First-principles data

Q: What does DFT-r2SCAN give for Ra3SiO5 [#140]?
A: The formation energy from the elements is -3.0 eV atom⁻¹.

Task: estimate the DFT-r2SCAN result for C at an interstitial site (C(i)) in beta-NaFeO2-type magnesium silicon nitride (remark: with the framework broken).
Answer: Eb of one added C atom -5.60 eV

Q: What does r²SCAN+rVV10 give for the (100) surface of Ag2GeSe2S [#36]?
A: The E_vac − E_VBM is 5.7 eV.

Task: estimate the DFT-r2SCAN result for magnesium iodate [#4].
Answer: formation energy from the elements -1.0 eV atom⁻¹

Task: estimate the DFT-r2SCAN result for SnMn3 [#221].
Answer: site magnetic moment (max.) 4.07 Bohr magnetons, Js 0.73 T, magnitude of the spin polarization at the Fermi level 21 % and energetic preference for ferromagnetism over the lowest-lying alternative ordering -108 meV per magnetic atom
When SnMn3 (hexagonal, AB-stacked breathing kagome, P63/mmc) is measured, the ordered moment is 3 μB (for Mn, neutron diffraction).

Task: estimate the DFT-r2SCAN result for CuPt-type In0.5Ga0.5P.
Answer: optical dielectric constant calculated with r2SCAN 9.70

Q: What does DFT-r2SCAN give for the (001) surface of Sn4Cu9Nd [#140]?
A: The vacuum work function is 3.7 eV.

Q: What does r²SCAN+DMFT at 600 K, paramagnetic give for MnNiLu2O6 [#14] (double counting: following, kelvin: 600)?
A: The DMFT gap in the paramagnetic phase is 3.0 eV, the largest long-time local moment (z component, paramagnetic DMFT) is 2.92 Bohr magnetons and the maximum DMFT instantaneous local moment √⟨m_z²⟩ is 3.10 Bohr magnetons.
Measurements on MnNiLu2O6 (P21/c) find a band gap of 1.56 eV (UV-visible absorption).

Task: estimate the DFT-r2SCAN result for TaBa3NaO6 [#167].
Answer: modulus of elasticity in shear 44 GPa and Young's modulus E 113 GPa

Q: What does DFT-HSE06 give for BiSm3O6 [#206] (remark: 4f levels left out)?
A: The theoretical minimum direct energy gap is 3.52 eV.

Task: estimate the G0W0 from r²SCAN, before the exciton result for calcium scandium oxide [#62].
Answer: theoretical G₀W₀ quasiparticle gap (excitonic effects neglected) 6.08 eV

Task: estimate the DFT-r2SCAN result for the (102) surface of Pd4SiSb [#62].
Answer: surface energy per unit area 1.1 J m-2

Task: estimate the DFT-r2SCAN result for Ni2GaGe3 [R3m].
Answer: magnetization M 0.0 μ_B/atom

Q: What does DFT-r2SCAN give for Zn2AsN3 [#36]?
A: The magnetization M is 0.0 μ_B/atom.

Task: estimate the DFT-r2SCAN result for the (11-21) surface of AlNiZr [#189] (no spin).
Answer: surface energy per unit area 2.0 J m-2

Q: What does DFT-r2SCAN give for the (331) surface of Ga16Pd7Zr6 [#225]?
A: The surface energy per unit area is 1.3 J m-2.